Simulation summary

[PBEsol] beta-Li3Sb, uniaxial ε_[110] = +1.6%, ε_⊥ = 0: theoretical smallest valence-to-conduction band gap at the same k-point = 2.261 eV [experimental value: Li3Sb (Fm-3m): smallest direct gap 3.1 eV (film, optical)]
[GLLB-SC] ZnTe [F-43m]: theoretical smallest valence-to-conduction band gap at the same k-point = 2.107 eV [experimental value: band gap 2.26 eV]